Computed values

- triclinic Ta₅Ni₂Ge₃ [P1, No. 1]: DFT (r2SCAN) cell volume per atom 15.4 Å³/atom
- hexagonal NbCrB₄ [P6/mmm, No. 191], NSP calculation: DFT (r2SCAN) cell volume per atom 8.3 Å³/atom
- rhombohedral EuYbPCl [R-3m, No. 166]: DFT (r2SCAN) mass density 6.45 g cm⁻³, ΔE vs. competing phases 15 meV per atom, atomization energy per atom 4.14 eV/atom, density of states at the Fermi energy 0.57 per eV per atom
- α-sodium hydroxide: r²SCAN+D3 cell volume per atom 10.1 Å³/atom; vs lab value: NaOH (P21/m): volume 10.98 Å³/atom (diffraction)
- YPtCl7 [R3]: r²SCAN+rVV10 calculated ΔE (lowest direct gap − fundamental gap, free-standing 1L) 0.00 eV, ionisation energy of a free-standing layer 7.87 eV, work function difference ΔΦ between the two faces of a free-standing layer 1.17 eV, calculated bulk-to-monolayer band-gap widening -0.02 eV, total magnetic moment per area of an isolated single layer 0 μB per nm²
- rhombohedral Yb₃(PO₄)₂ [R-3m, No. 166]: DFT (PBE) cell volume per atom 12.2 Å³/atom
- beta-bismuth tetratitanate: hybrid DFT (HSE06) calculated band-gap energy 3.53 eV; vs lab value: Bi2Ti4O11 (monoclinic, C2/c): optical gap 3.24 eV (powder, UV-Vis diffuse reflectance)
- tetragonal FeOsO₄ [P-42₁m, No. 113]: r²SCAN+U formation enthalpy -1.43 eV/atom